Simulation summary

Ga2AlN3 (space group I-4m2), at 10 GPa; HSE; calculated band gap 4.12 eV [experiment: Ga2AlN3 (alloy, P63mc): band gap = 4.09 eV (film, photoluminescence peak)]
rhombohedral antimony(III) telluride (space group R-3m), +3.6% shear strain between [11-20] and [0001]; BEEF-vdW (remark: without LO-TO splitting); highest phonon wavenumber at q = 0 (without LO–TO splitting) 162 cm^-1 [experiment: unstrained Sb2Te3 (rhombohedral, R-3m): highest zone-centre phonon = 165 cm⁻¹ (Raman spectroscopy)]